According to PET-OMat-S (machine-learned potential), BaKI$_3$ in Cmcm has a highest Γ-point phonon frequency of the simulation cell of 107.5 1/cm.
At the TM level, In$_3$NiAg in P3m1 shows an E$_{form}$ of -0.1 eV per atom.
According to r2SCAN+D3(BJ), lead(IV) chloride in C2/c has a V/N of 30 Å3/atom. In the lab, it shows a volume of 30.40 Å³/atom (150 K, diffraction).
According to HSE06, ordered Hf$_{0.5}$Ti$_{1.5}$Zn in P$\bar{3}$m1 has a calculated E$_g$ of 0.0 eV.